Simulation summary

SnGeSi4O12 (C2) / PBE / atomic volume 11.9 A^3/atom
Zn3Cd2S3Se2 (Cm) / Stillinger-Weber (force field) / VRH shear modulus G 35.54 GPa / E_VRH 91.24 GPa / highest Γ-point phonon frequency of the simulation cell 442.4 cm⁻¹ / mixing energy relative to Cd5S3Se2 and Zn5S3Se2 in the Cm structure 15.14 meV atom⁻¹
ordered GaTe0.5Se0.5 (R3m), free-standing 2D crystal, 2 layers / r2SCAN+rVV10 / computed Eg^dir 1.341 eV [experimental value: GaTe0.5Se0.5 (alloy, monoclinic, C2/m): band gap 1.8 eV (nanostructure, photoluminescence)]
γ-Ge3N4, silicon incorporated on the germanium sublattice (4-fold site), 1 in 12 / PET-OMat-S+D3(BJ) (machine-learned potential) / substitution energy E_sub -1.80 eV
Bi2Sb2STe5 (P1) / LDA / atomic volume 30.3 A^3/atom
ordered Sn0.5Si0.5O2 (P21/c) / LAK / computed bandgap 2.85 eV
rock-salt NaH, aluminum incorporated on the sodium sublattice, 1 in 16 / PBEsol / substitution energy E_sub 2.20 eV
CuBr2 (C2/m) / PBE+D3(BJ) / average interlayer distance d 5.899 Å
YScInGaN4 (P2/m) / LDA (remark: doubtful: the cell and its end members may not have kept one structure) / mixing energy relative to YScIn2N4 and YScGa2N4 in the P2/m structure 56.70 meV atom⁻¹
Se2S7 (P1) / PET-OMAD-S+D3(BJ) (machine-learned potential) / enthalpy of formation -0.10 eV/atom
Ti3MoN2 (Imm2) / SevenNet-l3i5 (machine-learned potential) / lowest zone-center optical phonon frequency (negative if imaginary) 137.4 cm⁻¹
SiAl2 (P-3m1) / PBE / a-axis lattice constant 2.842 Å / cell length c 6.731 Å
orthorhombic SiP (Cmc21), free-standing 2D crystal, 1 layer / PBEsol+D3 / valence band maximum below the vacuum level 5.78 eV
TlSe-type TlInTe2, (101) surface plane, 10.9 Å film / r2SCAN+rVV10 / E_vac − E_CBM 3.98 eV
SrCaOsH6 (F-43m), (110) surface, 10.4 Å film / SCAN / valence band maximum below the vacuum level 4.09 eV
MgCu2SnTe4 (I-4), neutral Cu vacancy (site 2 of 2), 32-atom cell / PBE / average nearest-neighbor outward relaxation at the defect site -0.118 Å / largest displacement magnitude among host-lattice atoms 0.128 Å
ordered Sn0.5Si0.5C (R3m), (11-20) surface plane, 10.0 Å film / PBEsol / surface energy per unit area 2.02 J m-2
TaMoN (P4/nmm), carbon incorporated on the nitrogen sublattice, 1 in 8 / r²SCAN / a-axis lattice constant 3.089 Å / cell length c 7.819 Å / mean dopant–neighbour distance over the 6 closest atoms 2.195 Å / relative change in volume per atom 0.357 %
Ni (Fm-3m), (111) surface plane, 6.0 Å film / WC / mean density of states in a window of roughly ±0.2 eV centred on EF 1.812 states/eV per atom / spin polarization ratio near the Fermi energy -82.34 % / maximum spin magnetic moment on a single atom 0.765 Bohr magnetons
L10 CoNi, iron incorporated on the nickel sublattice, 12.5% Fe / PBEsol / a-axis lattice constant 2.431 Å / cell length c 3.530 Å / mean dopant–neighbour distance over the 12 closest atoms 2.458 Å / relative change in volume per atom 0.611 %
NbP (I41md), (110) surface, 3.5 Å film / PBEsol / work function 4.34 eV
BiSbI6 (R3), free-standing 2D crystal, 2 layers / HSE06@PBE / E_vac − E_CBM 3.70 eV
C14 HfAl2 (P63/mmc), neutral antisite hafnium on the aluminum sublattice (site 1 of 2), 36-atom cell / AM05 / mean density of states in a window of roughly ±0.4 eV centred on EF 0.491 states/eV per atom
ordered InAs0.4Sb0.6 (I-4m2) / LAK / computed bandgap 0.00 eV [experimental value: InAs0.4Sb0.6 (alloy, F-43m): optical gap 0.1 eV (298 K, approximate composition of gap minimum; may be raised by Moss-Burstein shift, optical absorption)]
rock-salt LaTe, (001) surface plane, 13.0 Å film / PBE / mean density of states in a window of roughly ±0.2 eV centred on EF 0.766 states/eV per atom
Ga2BAs3 (P3m1), (11-20) surface plane, 7.7 Å film / HSE06 / computed bandgap 1.43 eV
FeTeS (Pmn21), (100) surface plane, 3.6 Å film / LDA+U (remark: doubtful: it includes the strain energy of another functional's geometry) / surface energy per unit area 1.16 J m-2
low cristobalite (SiO2), (100) surface plane, 5.0 Å film / AM05 / valence band maximum below the vacuum level 8.49 eV [experimental value: SiO2 (amorphous): ionisation energy 9.4 eV]
Cd2HgS2Se (P3m1), (11-20) surface, 4.3 Å film / PBE / E_vac − E_CBM 4.09 eV
Ag3CuNi2Sn2 (Amm2), neutral copper vacancy defect, 32-atom cell, from the pure elements / PBEsol / formation energy E_f 0.40 eV
ordered GaAs0.5Sb0.5 (P3m1), (11-20) surface plane, 4.2 Å film / PBE+D3(BJ) / E_vac − E_CBM 3.74 eV
SnGeTe2 (P4/mmm), (110) surface, 12.2 Å film / r²SCAN / computed bandgap 0.33 eV